DFT results

HSE06 gives InMgNi (space group #62) (remark: doubtful: it includes the strain energy of another functional's geometry) a formation energy of -0.2 eV per atom.
PET-OMat-S (machine-learned potential) gives TiMo2Si2Ge4 (space group C2) a formation energy of -0.3 eV per atom.
PBEsol predicts that Co4PdPt2Mn2 (space group C2/m) has a formation energy of 0.0 eV per atom.
MACE-MPA-0 (machine-learned potential) predicts that CaO₆PbSn₂ (space group #38) has a formation energy of -1.9 eV per atom.
LDA gives HfInSc₂ (space group #123) (remark: doubtful: it includes the strain energy of another functional's geometry) a formation energy of -0.2 eV per atom.
HSE06 predicts that Mg2YGa4 (space group C2/c) (remark: doubtful: it includes the strain energy of another functional's geometry) has a formation energy of -0.4 eV per atom.
PBEsol gives LuHf2In5 (space group Cmmm) a formation energy of -0.2 eV per atom.
PET-OMat-S (machine-learned potential) gives TiCo3 (space group P63/mmc) a formation energy of -0.3 eV per atom.
r2SCAN predicts that MgIn2As2 (space group P63/mmc) has a formation energy of -0.4 eV per atom.
PBEsol gives IrP₂ (space group #14) a formation energy of -0.8 eV per atom.
r2SCAN gives As₂O₇Zn₂ (space group #2) a formation energy of -1.5 eV per atom.
r2SCAN predicts that BaO₃₂PbTa₁₅ (space group #146) has a formation energy of -2.9 eV per atom.
PBEsol predicts that In₃Lu₃SeTe₅ (space group #8) (remark: doubtful: it relaxed to a cell whose proportions differ from the given one's by over 8%) has a formation energy of -0.9 eV per atom.
PBEsol gives Mg3ScRu2Ir2Zn4 (space group Cm) a formation energy of -0.2 eV per atom.
HSE06 predicts that Cs₂KRbSe₆ (space group #8) has a formation energy of -0.9 eV per atom.
PET-OMat-S (machine-learned potential) gives Ni₃TiZn₂ (space group #164) a formation energy of -0.3 eV per atom.
r2SCAN+SOC predicts that Te₂W (space group #62) (remark: doubtful: it includes the strain energy of another functional's geometry) has a formation energy of -0.1 eV per atom. As measured, Te2W (Pmn21) has a formation enthalpy of -38 kJ/mol (single crystal, 298.15 K, fluorine combustion calorimetry).
PET-OMAD-S (machine-learned potential) gives Ca₂LaRh (space group #63) a formation energy of -0.3 eV per atom.
TM predicts that IrAsTe (space group Pmn21) (remark: doubtful: it includes the strain energy of another functional's geometry) has a formation energy of -0.4 eV per atom.
rev-vdW-DF2 gives SnO (space group Pca21) a formation energy of -1.4 eV per atom. Measurements on SnO (P4/nmm) find a formation enthalpy of -285.8 kJ/mol (298 K, Barin thermochemical tables).
r2SCAN predicts that LaMg₅Y₂ (space group #139) has a formation energy of -0.1 eV per atom.
r2SCAN+D3(BJ) gives AlGaTeSe4 (space group I-4) a formation energy of -0.6 eV per atom.
SevenNet-0+D3(BJ) (machine-learned potential) gives HgSe₂Sn (space group #160) a formation energy of -0.2 eV per atom.
LDA gives Ag₄AsSb₃Se₈ (space group #166) (remark: doubtful: it includes the strain energy of another functional's geometry) a formation energy of -0.1 eV per atom.